Simulation summary

formula & symmetry & experimental value & functional & calculated electronic band gap [eV] \\
\hline
MnSb$_{2}$O$_{4}$ & P4$_{2}$/mbc & band gap 2.65 eV (optical band gap) & hybrid DFT (HSE06) & 2.73 \\
SrAg$_{6}$F$_{8}$ & R$\bar{3}$ & - & hybrid DFT (HSE06) & 2.47 \\
AlRuO$_{4}$ & P2$_{1}$/c & - & hybrid DFT (HSE06) & 1.76 \\
Ra$_{2}$ZrSe$_{4}$ & I4/mmm & - & hybrid DFT (HSE06) & 1.05 \\